Task: estimate the MACE-MPA-0 (machine-learned potential) result for SrCu3Ge4O12 (Im-3).
Answer: formation energy -1.5 eV per atom

Task: estimate the r2SCAN result for Cd2Zr3O8 (cadmium zirconium oxide) (C2/m) (+1% biaxial strain in the (010) plane) (remark: doubtful).
Answer: hole mass (harmonic mean over directions) 1.690 m_e

Task: estimate the PET-OMat-S (machine-learned potential) result for ZrMoSi (zirconium molybdenum silicide) (I4/mmm).
Answer: elastic constant C44 88.65 GPa and Poisson's ratio (Hill average) 0.320

Task: estimate the vdW-DF-cx result for SrAsH (R3m) (-1.5% biaxial strain in the (0001) plane).
Answer: theoretical band gap 0.5 eV

Task: estimate the PBEsol result for the Hg-Ag compound Hg3Ag (Pmm2).
Answer: theoretical band gap 0.0 eV

Q: What does PET-OMAD-S (machine-learned potential) give for Hg4Zn3Se2Te5 (R3m)?
A: The volume is 30 Å³ per atom.

Task: estimate the HSE06 result for LaTaO4 (Pbca) (+1.2% biaxial strain in the (001) plane).
Answer: volume 14 Å³ per atom
Experimentally, unstrained LaTaO4 (Pbca) has a volume of 13.66 Å³/atom (diffraction).

Task: estimate the PBEsol+D3(BJ) result for Al6Se5S (P3m1).
Answer: hole mass (harmonic mean over directions) 0.564 m_e

Task: estimate the BEEF-vdW result for the Ru-Ni-Co compound RuNiCo4 (C2/m) (on the lattice of RuIrCo4).
Answer: density of states within about 0.2 eV of the Fermi level 1.422 states/eV per atom, spin polarisation near the Fermi level -59.86 % and largest spin moment on one atom 1.934 μB

Q: What does r²SCAN+rVV10 give for CdGeCl4 (C2/m)?
A: The lowest optical phonon at the zone centre (negative if imaginary) is -72.30 cm⁻¹.

Task: estimate the v2-sregTM result for MnMo7 (P4/mmm) (remark: doubtful: the run may have ended in a false, metastable or unconverged electronic or spin state).
Answer: largest spin moment on one atom 2.286 μB

Task: estimate the r2SCAN result for orthorhombic WP2 (+6.75% shear strain between [001] and [100]).
Answer: density of states within about 0.2 eV of the Fermi level 0.168 states/eV per atom, energy relative to the unstrained cell 34.37 meV/atom and shear stress 10.87 GPa

Task: estimate the HSE06+D3 result for C8H6Se2 (P21/c) (at 2 GPa).
Answer: lattice constant a 9.217 Å, lattice constant b 5.507 Å, lattice constant c 7.534 Å, density 2.454 g/cm³, mean distance to the nearest neighbour 1.212 Å and shortest distance from Se to its first shell of neighbours 1.846 Å

Task: estimate the PBEsol result for ScBN2 (C2/m) (+2% uniaxial strain along [100]).
Answer: density of states within about 0.2 eV of the Fermi level 0.151 states/eV per atom, energy relative to the unstrained cell 3.990 meV/atom and uniaxial stress, positive in tension 6.966 GPa

Task: estimate the r2SCAN result for In2Ga5P7 (R3m).
Answer: density 4.335 g/cm³, mean distance to the nearest neighbour 2.389 Å, lattice constant a 3.942 Å, lattice constant c 67.91 Å and mean distance from the P site to its 4 nearest neighbours 2.419 Å

Task: estimate the MACE-MPA-0 (machine-learned potential) result for the Cr-Ni-Ga compound CrNi2Ga (Pm-3m) (remark: not the ground state).
Answer: volume 12 Å³ per atom

Q: What does r²SCAN+D3(BJ) give for C2H3N (P21/c) (at 1.5 GPa)?
A: The volume is 9 Å³ per atom.
In the lab, C2H3N (P21/c) at ambient pressure shows a volume of 9.72 Å³/atom (293 K, diffraction).

Task: estimate the MS1 result for HgMn6S7 (mercury manganese sulfide) (I-4m2).
Answer: largest spin moment on one atom 4.502 μB

Task: estimate the PBEsol result for AuNi4 (Immm).
Answer: density of states within about 0.2 eV of the Fermi level 1.665 states/eV per atom, spin polarisation near the Fermi level -77.01 % and largest spin moment on one atom 0.613 μB

Q: What does WC give for CsLiFeS2 (Cmme) (spins up-up-down)?
A: The largest spin moment on one atom is 2.905 μB and the energy relative to the parallel start is 18.49 meV per Fe atom.

Task: estimate the r²SCAN+rVV10 result for NiCu6 (C2/m) (-0.75% uniaxial strain along [010]).
Answer: volume 11 Å³ per atom

Q: What does SCAN+rVV10 give for the Ba-Ga compound Ba5Ga6 (P-6m2)?
A: The density of states within about 0.4 eV of the Fermi level is 0.568 states/eV per atom.

Q: What does r2SCAN give for Ba2CdS3 (barium cadmium sulfide) (P-3m1)?
A: The formation energy is -1.8 eV per atom.

Task: estimate the r2SCAN result for Ba2CdSe2F2 (P-4m2).
Answer: bulk modulus 49 GPa